HSE gives cadmium metatantalate (C2/m, no. 12) a calculated lowest direct band-gap energy E$_{dir}$ of 5.460 eV.

rVV10 predicts that Nb$_{2}$Mo$_{2}$SSe$_{7}$ (P3m1, no. 156) has a K$_{0}$ of 49 GPa.

HSE predicts that CaAg$_{2}$SiSe$_{4}$ (I$\bar{4}$2m, no. 121) has a calculated lowest direct band-gap energy E$_{dir}$ of 1.544 eV.

GGA-PBEsol predicts that PbMn2O6 (P-31m) (remark: not the ground state) has a K$_{0}$ of 111 GPa.

GGA-PBEsol gives AgCuZnGeTe4 (I-4) (+1.5% biaxial strain in the (001) plane, other dimensions held) (remark: without LO-TO splitting) a highest Γ-point phonon frequency of 207 1/cm.

LDA predicts that ordered Sn$_{0.5}$Ge$_{0.5}$ (P$\bar{6}$m2, no. 187) (+0.75% uniaxial deformation along [0001]) has a N(E) within ~0.2 eV of E$_{F}$ of 0.037 states/eV per atom, a strain energy E$_{s}$ of 0.585 meV/atom and a longitudinal stress in uniaxial tension (+) or compression (−) of 0.916 GPa.

r²SCAN predicts that the Hf-Ti-Zn compound HfTi$_{2}$Zn (P4/mmm, no. 123) has a N(E) within ~0.2 eV of E$_{F}$ of 1.044 states/eV per atom, a ⟨v$_{F}$⟩ of 2.497 10⁵ m/s, a Drude ħω_p (rms average over x, y and z) of 3.777 eV, an in-plane Drude plasma frequency of 4.216 eV, a free-carrier plasma energy in the c direction of 2.695 eV and a product of resistivity and electron mean free path, averaged over directions of 10.88 10⁻¹⁶ Ω m².

GGA-PBEsol predicts that lutetium tantalum niobium selenide (Lu$_{2}$TaNbSe$_{8}$) (P2, no. 3) (remark: doubtful: the gap is so narrow that the bands may be inverted) has a hole effective mass m$_{h}$* harmonically averaged over directions of 0.230 m0.

optPBE-vdW predicts that paramontroseite VO2 (Pnma) (+2% biaxial strain in the (001) plane, other dimensions held) has a net magnetic moment μ of 0.33 μB per atom.

r²SCAN predicts that In$_{2}$GeTe (I$\bar{4}$2d, no. 122) ((001) in-plane biaxial strain of +1.6%) (remark: without LO-TO splitting) has a highest Γ-point phonon frequency of 236 1/cm.

PET-OMAD-S (machine-learned potential) predicts that Cu3AsSe4 (I-42m) (+1.6% uniaxial strain along [001], other dimensions held) has a lowest optical phonon frequency at Γ (imaginary shown as negative) of 62.32 1/cm.

GGA-PBEsol predicts that the Au-Cu-Al compound AuCuAl (P3m1, no. 156) (using the AuCuZn cell parameters) has a calculated band gap of 0.00 eV.

r²SCAN gives CsMgAs (C2/m) (remark: doubtful) a static dielectric constant of 9.9.

r²SCAN predicts that magnesium yttrium nitride (MgY$_{3}$N) (Pm$\bar{3}$m, no. 221) ((001) in-plane biaxial strain of -3%) has an atomic volume of 22.3 Å^3/atom.

r²SCAN gives RbLiCdO2 (C2/m) (+2% biaxial strain in the (001) plane) an a-axis length of 11.72 angstrom, a b of 3.686 angstrom, a c of 7.850 angstrom, a density of 4.735 g/cm3, a nearest-neighbor distance averaged over all atoms of 2.222 angstrom and a minimum distance from Li to its nearest neighbors of 2.013 angstrom.

r2SCAN+SOC gives Zr4LiZn3 (P4/mmm) a N(E) within ~0.2 eV of E$_{F}$ of 0.646 states/eV per atom.

r²SCAN predicts that PbSn$_{3}$Te$_{2}$Se$_{2}$ (Cmmm, no. 65) (remark: doubtful: the cell and its end members may not have kept one structure) has an enthalpy of mixing ΔH$_{mix}$ from the Cmmm end members PbSn$_{3}$Te$_{4}$ and PbSn$_{3}$Se$_{4}$ of 41.51 meV/atom.

r²SCAN gives the Au-Ag-Sn compound Au$_{3}$Ag$_{2}$Sn (R32, no. 155) (using the Au$_{3}$In$_{2}$Sn cell parameters) a nearest-neighbor distance averaged over all atoms of 2.854 angstrom and an average distance from the Ag site to its 6 nearest neighbors of 2.835 angstrom.

HSE06+D3(BJ) predicts that In$_{3}$GaTe$_{2}$SeS (Cm, no. 8) ([001]–[010] shear strain: +2.25%) (remark: without LO-TO splitting) has a highest Γ-point phonon frequency of 296 1/cm.

LDA gives Zr$_{3}$PtS$_{3}$Se$_{5}$ (P3m1, no. 156) a calculated band gap of 0.19 eV.

LDA+SOC predicts that InBPSb (R3m, no. 160) (remark: doubtful: the gap is so narrow that the bands may be inverted) has a hole effective mass m$_{h}$* harmonically averaged over directions of 0.115 m0.

r²SCAN gives Y2Ir2Cu (Immm) (-3% uniaxial strain along [010]) a lowest optical phonon frequency at Γ (imaginary shown as negative) of 85.79 1/cm.

MACE-MPA-0 (machine-learned potential) gives Mo$_{6}$B$_{3}$C (Amm2, no. 38) a lowest optical phonon frequency at Γ (imaginary shown as negative) of 104.5 1/cm.

GGA-PBEsol gives the Ta-Ti-Mo compound TaTiMo$_{10}$ (P$\bar{1}$, no. 2) a N(E) within ~0.4 eV of E$_{F}$ of 0.543 states/eV per atom, an arithmetic mean of the Voigt and Reuss shear moduli of 117.0 GPa, a Young's modulus (Voigt–Reuss–Hill average) of 305.4 GPa, a Γ-point frequency of the computational cell's topmost phonon branch of 287.5 1/cm, an enthalpy of mixing ΔH$_{mix}$ from the C2/m end members TiMo$_{5}$ and TaMo$_{5}$ of -1.934 meV/atom and a Hill-averaged Poisson ratio of 0.305.

HISS predicts that lutetium nitride (Lu$_{3}$N$_{2}$) (R$\bar{3}$m, no. 166) has a calculated band gap of 0.00 eV.

GGA-PBEsol predicts that Ba2Y2O5 (C2/m) (-3% uniaxial strain along [100]) (remark: without LO-TO splitting) has a highest Γ-point phonon frequency of 514 1/cm.

r²SCAN gives the Nb-Zr compound NbZr$_{2}$ (P6/mmm, no. 191) a density of 7.254 g/cm3, a nearest-neighbor distance averaged over all atoms of 2.895 angstrom, an a-axis length of 4.958 angstrom, a c of 2.961 angstrom and an average distance from the Nb site to its 14 nearest neighbors of 3.185 angstrom.

HSE06+D3(BJ) gives gallium monochloride (Cmcm, no. 63) (remark: doubtful: it relaxed to a cell whose proportions differ from the given one's by over 8%) a calculated band gap of 1.37 eV.

SCAN0 predicts that hafnium tin oxide (Hf$_{3}$SnO$_{8}$) (I$\bar{4}$2m, no. 121) has a calculated band gap of 6.72 eV.

HSE predicts that the La-Pd-Cu compound LaPdCu$_{2}$ (R3m, no. 160) (remark: without LO-TO splitting) has a highest Γ-point phonon frequency of 201 1/cm.

GW (G₀W₀@HSE06) predicts that HfSe2 (R-3m) has a calculated lowest direct band-gap energy E$_{dir}$ of 2.642 eV. In the lab, HfSe2 (1T, P-3m1) shows a smallest direct gap of 2.02 eV (reflectivity).

optB88-vdW predicts that wurtzite zinc telluride (+1.5% (10$\bar{1}$0) biaxial strain, out-of-plane dimension fixed) has a strain energy E$_{s}$ of 4.019 meV/atom and an average of the two in-plane principal stresses (tension taken as positive) of 1.432 GPa.